Simulation summary

According to PBE, In2SbAs (P-4m2, #115) (ordered P-4m2 structure with 67% unlike-atom pairs) has a cell volume per atom of 33.0 A^3/atom.
According to MACE-MPA-0 (machine-learned potential), MnCoAs (P4/nmm, #129) ((001) in-plane biaxial strain of +1%) has a cell volume per atom of 13.9 A^3/atom.
At the GFN1-xTB (tight binding) level, WMoS2Se2 (P-6m2, #187) (uniaxial [1-100] strain of -1%) shows a cell volume per atom of 18.1 A^3/atom.
According to PBEsol, zirconium disulfide (P42/nmc, #137) has a cell volume per atom of 20.0 A^3/atom.
Experiment gives VTe2 (C2/m) a volume of 24.47 Å³/atom (diffraction). According to LDA, 1T-VTe2 (P-3m1) (remark: doubtful) has a cell volume per atom of 22.7 A^3/atom.
According to vdW-DF2, SnZnSSe (P3m1) has a cell volume per atom of 31.4 A^3/atom.
When AuAgTe4 (P2/c) is measured, the volume is 27.76 Å³/atom (diffraction). At the PBE level, AuAgTe4 (P2/c, #13) shows a cell volume per atom of 29.3 A^3/atom.
At the r²SCAN level, MgCdZn2Si2O8 (C2, #5) ((010) in-plane biaxial strain of -1.5%) shows a cell volume per atom of 11.9 A^3/atom.